Simulation summary

compound	space group	case	expt.	theory	remark	result
MgCu2-type SrPt$_{2}$	-	barium replacing strontium ($\mathrm{Ba_{Sr}}$), 1 in 8	-	PBEsol	-	substitution energy 0.24 eV
cubic CsI(001)	Fm$\bar{3}$m	11.5 Å film	-	PET-OMat-S (machine-learned potential)	-	surface energy 0.06 J/m²
rhombohedral ordered Cd$_{0.5}$Zn$_{0.5}$SnO$_{3}$	R3	copper replacing cadmium ($\mathrm{Cu_{Cd}}$), 1 in 4	-	PET-OMat-S (machine-learned potential)	-	substitution energy 2.06 eV
CuAu-ordered GaAs$_{0.5}$Sb$_{0.5}$	-	silicon replacing gallium ($\mathrm{Si_{Ga}}$), 1 in 16	-	PBEsol	doubtful	substitution energy 1.10 eV
orthorhombic CoIrSi$_{2}$	Pmn2$_{1}$	-	-	LDA	-	density of states within about 0.4 eV of the Fermi level 0.432 states/eV per atom; energy of mixing from IrSi and CoSi in the Pnma structure 22.07 meV/atom
Ta2NbRu3	P4/mmm	-	-	PBE	-	lattice constant a 3.075 Å; lattice constant c 10.23 Å; density 13.02 g/cm³; mean distance to the nearest neighbour 2.711 Å; shortest distance between two atoms 2.656 Å
β-SrSi2	I41/amd	(110) surface, 6.2 Å film	-	PET-OMat-S (machine-learned potential)	-	surface energy 0.65 J/m²
orthorhombic TiSi(100)	Cmmm	10.8 Å film	-	PBEsol	-	work function 3.91 eV
Ba2TiMnSb4	I-4m2	-	-	r2SCAN	doubtful	net moment 0.38 μB per atom
tetragonal FeCo$_{2}$Pd	P4mm	-	-	PET-OMat-S (machine-learned potential)	-	elastic constant C44 95.07 GPa
PtS2	-	sheet	-	HSE06	-	calculated band gap 2.64 eV
tetragonal Ba$_{2}$TaSnO$_{6}$	P4/mmm	neutral tantalum-on-tin antisite defect ($\mathrm{Ta_{Sn}}$), 40-atom cell	-	r2SCAN+rVV10+SOC	-	density of states within about 0.4 eV of the Fermi level 0.176 states/eV per atom
Na3BiSe4	I-43m	-	-	r2SCAN	-	lattice constant a 7.528 Å
Sc2InGaN4	P4/mmm	(110) surface, 6.7 Å film	-	PBEsol	-	mean distance to the nearest neighbour 2.137 Å; distance between the film's outermost nuclei 4.696 Å; shortest distance between two atoms 2.016 Å
2H-Si$_{0.5}$Ge$_{0.5}$	-	-	-	SevenNet-l3i5 (machine-learned potential)	-	volume 21.9 Å³ per atom
rhombohedral BiSbSeTe$_{2}$	R3m	tin replacing antimony ($\mathrm{Sn_{Sb}}$), under +2.4% of biaxial strain in the (0001) plane, 25% Sn	-	r2SCAN+rVV10	-	calculated gap between filled and empty levels 0.000 eV
güggenite (MgCu$_{2}$O$_{3}$)	-	-	a = 4, b = 9.35, c = 3.19 Å (diffraction, on the paper's own axes)	PBE	-	lattice constant a 4.066 Å; lattice constant b 9.509 Å; lattice constant c 3.244 Å; density 5.279 g/cm³; mean distance to the nearest neighbour 1.948 Å; shortest distance between two atoms 1.913 Å
zinc-blende GaAs(110)	-	6.0 Å film	electron affinity = 4.07 eV (single crystal, (110) face, photoelectric threshold minus gap)	PW91	-	electron affinity 4.67 eV
Hf$_{2}$TiSnS$_{8}$	-	sheet	-	PBEsol	-	ionization potential 6.30 eV
rhombohedral V$_{2}$MnCoSb$_{2}$(11$\bar{2}$0)	R3m	8.3 Å film	-	PET-OMat-S (machine-learned potential)	-	surface energy 1.41 J/m²
orthorhombic ordered Sc$_{0.5}$In$_{0.5}$N	Pmm2	carbon replacing nitrogen ($\mathrm{C_{N}}$) (site 5 of 6), 16.7% C	-	PBE0	-	calculated widest gap near the Fermi level 0.962 eV; calculated gap between filled and empty levels 0.000 eV
orthorhombic ordered W$_{0.75}$Mo$_{0.25}$N	Pmn2$_{1}$	-	-	PET-OMat-S (machine-learned potential)	-	volume 10.3 Å³ per atom
SrPbHfTiO6	I-4	-	-	PBE0	-	calculated band gap 4.59 eV
NbW2Si6	C2/m	-	-	PBE	without LO-TO splitting	top optical phonon 398 cm⁻¹
2H-GaP(11$\bar{2}$0)	-	15.3 Å film	GaP (wurtzite, P63mc): band gap = 2.13 eV (nanostructure, 4 K)	HSE06@PBE	-	calculated smallest direct gap 2.403 eV
hexagonal CrN	P$\bar{6}$m2	-	CrN (Fm-3m): density = 6.18 g/cm³ (X-ray)	PBE	-	lattice constant a 2.679 Å; lattice constant c 2.594 Å; density 6.796 g/cm³; mean distance to the nearest neighbour 2.019 Å; shortest distance between two atoms 2.019 Å
HfB$_{2}$	-	(11-20) film, about 8 Å thick	-	r2SCAN	-	work function 4.32 eV
tetragonal Sc$_{2}$YN$_{3}$(110)	I4/mmm	4.6 Å film	-	PBE	-	electron affinity 2.33 eV
trigonal ordered InSe$_{0.5}$S$_{0.5}$	P3m1	sheet, 3 layers	-	PBE+D3	doubtful	electron affinity 4.88 eV
CsCl-type TiZn(110)	-	10.9 Å film	-	PBE	-	work function 4.25 eV
trigonal ordered Ta$_{0.5}$Nb$_{0.5}$SiC$_{2}$	P3m1	gallium replacing silicon ($\mathrm{Ga_{Si}}$) (site 1 of 2), 1 in 8	-	PW91	-	density of states within about 0.4 eV of the Fermi level 0.351 states/eV per atom
tetragonal ordered KTa$_{0.5}$Nb$_{0.5}$O$_{3}$	P4/mmm	neutral oxygen vacancy ($\mathrm{V_{O}}$) (next to 2 Ta), 30-atom cell	-	PBEsol	-	mean outward shift of the defect site's first shell of neighbours 0.135 Å; largest shift of a host atom 0.140 Å